Q: What does DFT (LDA) give for a neutral interstitial Cu atom in Mg2Zn3S4Te (Cm, no. 8) (30-atom cell) (remark: doubtful: the moment doesn't fit the electron count, so bands are partly filled on this k-mesh)?
A: The net spin moment of the cell is 0.874 μB and the largest spin moment on one atom is 0.131 μB.

Q: What does DFT (r2SCAN) give for a Nb atom occupying a vanadium lattice site in Zr2V3Cr (R-3m, no. 166) (1 in 12)?
A: The lattice constant a is 5.354 Å, the lattice constant c is 11.85 Å, the mean distance from the doped site to its 12 nearest neighbours is 2.859 Å and the change in volume per atom is 1.413 %.

Task: estimate the DFT-PBEsol result for a Ta atom occupying a Zr lattice site in Zr2Pd9Ga (P4/mmm, no. 123) (1 in 4).
Answer: density of states within about 0.4 eV of the Fermi level 0.196 states/eV per atom

Task: estimate the DFT (r2SCAN) result for a neutral Ni-on-Ir antisite in ScIr2NiB (P4/mmm) (30-atom cell, from the pure elements).
Answer: formation energy 0.54 eV

Q: What does r2SCAN+D4 give for a neutral missing Li atom (site 1 of 2) in Cs2Li3GaO4 (Ibam, no. 72) (40-atom cell)?
A: The net spin moment of the cell is 1 μB and the largest spin moment on one atom is 0.107 μB.

Task: estimate the hybrid DFT (HSE06) result for CoNi7 (P-6m2, no. 187) (remark: doubtful: the run may have ended in a false, metastable or unconverged electronic or spin state).
Answer: density of states within about 0.4 eV of the Fermi level 0.524 states/eV per atom, spin polarisation near the Fermi level -63.81 % and largest spin moment on one atom 2.310 μB

Q: What does DFT (r2SCAN) give for a neutral In vacancy in La2Sc2In2O (I4/mmm) (35-atom cell)?
A: The mean outward shift of the defect site's first shell of neighbours is 0.020 Å and the largest shift of a host atom is 0.064 Å.

Q: What does HSEsol give for a neutral missing Li atom in a sheet of LiH2N (48-atom cell) (remark: doubtful)?
A: The work function is 5.36 eV.

Task: estimate the DFT (r2SCAN) result for a Se atom occupying a P lattice site in NiAs-type AlP (P63/mmc, no. 194) (1 in 18) (remark: doubtful).
Answer: density of states within about 0.4 eV of the Fermi level 0.059 states/eV per atom

Task: estimate the PET-OMat-S (machine-learned potential) result for a neutral missing Ta atom (site 1 of 2) in Zr3Ta2AlC2 (P3m1, no. 156) (32-atom cell, from the pure elements).
Answer: formation energy 3.49 eV

Q: What does HISS+SOC give for the (001) surface of Lu2ZrO5 (Cmcm) (10.7 Å film)?
A: The electron affinity is 0.98 eV.

Task: estimate the MS-PBEl result for CsCl-type NpAs.
Answer: net magnetic moment 1.98 μB per atom

Task: estimate the DFT-PBEsol result for the (110) surface of Hf4MnRh3 (P4/mmm) (11.4 Å film).
Answer: surface energy 1.98 J/m²

Q: What does SCAN+rVV10 give for the YPd2Ge2(100) surface (I4/mmm, no. 139) (8.4 Å film) (remark: doubtful: it includes the strain energy of another functional's geometry)?
A: The surface energy is 1.61 J/m².

Q: What does HSE06+D3(BJ) give for a nanosheet of ordered Hf0.5Ti0.5Se2 (C2/m, no. 12) (1 layer)?
A: The ionization potential is 5.77 eV.

Task: estimate the hybrid DFT (HSE06) result for an In atom occupying a Si lattice site in Zn2SnSiP4 (I-4, no. 82) (1 in 5).
Answer: calculated gap between filled and empty levels 0.000 eV

Task: estimate the rev-vdW-DF2 result for a neutral missing Cu atom in Ti2MnPt2CuAl2 (P-4m2, no. 115) (32-atom cell).
Answer: density of states within about 0.4 eV of the Fermi level 0.464 states/eV per atom

Q: What does DFT (LDA) give for an Al atom occupying a Ni lattice site in MnNiSn (F-43m, no. 216) (1 in 8) (remark: doubtful)?
A: The density of states within about 0.4 eV of the Fermi level is 0.513 states/eV per atom.

Q: What does MACE-MPA-0 (machine-learned potential) give for Sr3Al2Sn4 (C2/m, no. 12)?
A: The lowest optical phonon at the zone centre (negative if imaginary) is 36.39 cm⁻¹.

Q: What does r2SCAN+rVV10 give for Hg substituting for In (site 2 of 3) in In2S3 (I41/amd) (1 in 16) (remark: doubtful)?
A: The net spin moment of the cell is 0.118 μB and the largest spin moment on one atom is 0.127 μB.

Q: What does DFT (LDA) give for Ba2NiCu (R3m, no. 160)?
A: The density of states within about 0.2 eV of the Fermi level is 0.926 states/eV per atom and the mean Fermi velocity is 2.990 10⁵ m/s.

Task: estimate the DFT (r2SCAN) result for a nanosheet of WReSe4 (Pmmn, no. 59) (2 layers).
Answer: calculated band gap 0.00 eV

Q: What does hybrid DFT (HSE06) give for K2Li2ZrTe4 (C2, no. 5)?
A: The calculated widest gap near the Fermi level is 2.225 eV and the calculated gap between filled and empty levels is 2.225 eV.

Q: What does DFT (r2SCAN) give for a Cd atom occupying a Zn lattice site in Ca3Cu2Zn2Sb4 (P-3m1, no. 164) (1 in 6) (remark: doubtful: the average over energy may be far from the value at the Fermi level itself, and can even change the other way)?
A: The density of states within about 0.4 eV of the Fermi level is 0.067 states/eV per atom.

Q: What does SOGGA give for the (100) surface of CaCuSn (P4/nmm) (11.1 Å film)?
A: The work function is 3.55 eV.

Q: What does DFT-PBEsol give for BaSn2F5I (Pmma, no. 51)?
A: The lattice constant a is 9.239 Å, the lattice constant b is 4.216 Å and the lattice constant c is 9.095 Å.

Q: What does hybrid DFT (HSE06) give for a neutral missing F atom (site 1 of 3) in BaMo2F8 (Immm, no. 71) (33-atom cell) (remark: not the ground state)?
A: The calculated widest gap near the Fermi level is 2.462 eV, the calculated gap between filled and empty levels is 2.462 eV, the net spin moment of the cell is 19 μB and the largest spin moment on one atom is 2.058 μB.

Task: estimate the DFT (r2SCAN) result for the (110) surface of CsIF (I4/mmm) (6.2 Å film).
Answer: surface energy 0.08 J/m²

Q: What does hybrid DFT (HSE06) give for a Pb atom occupying a Ga lattice site in Y3GaS6 (Cmc21, no. 36) (1 in 4)?
A: The calculated widest gap near the Fermi level is 1.325 eV, the calculated gap between filled and empty levels is 0.738 eV, the net spin moment of the cell is 1 μB and the largest spin moment on one atom is 0.267 μB.
In experiments on undoped Y3GaS6 (Cmc21), the band gap is 2.88 eV (powder, optical absorption edge).

Task: estimate the DFT (r2SCAN) result for Y5Sc3As8 (R-3m, no. 166).
Answer: shear modulus (Hill average) 57.36 GPa, Young's modulus (Hill average) 140.2 GPa, elastic constant C11 156.9 GPa, elastic constant C12 42.48 GPa, elastic constant C13 53.52 GPa and elastic constant C33 145.5 GPa

Task: estimate the DFT-PBEsol result for a Sr atom occupying an Y lattice site in CaYIn6 (P4/mmm, no. 123) (1 in 4).
Answer: substitution energy 0.60 eV

Task: estimate the DFT (r2SCAN) result for a neutral Al-on-In antisite in In2Al2P3As (Cmm2) (32-atom cell, from the pure elements).
Answer: formation energy -0.66 eV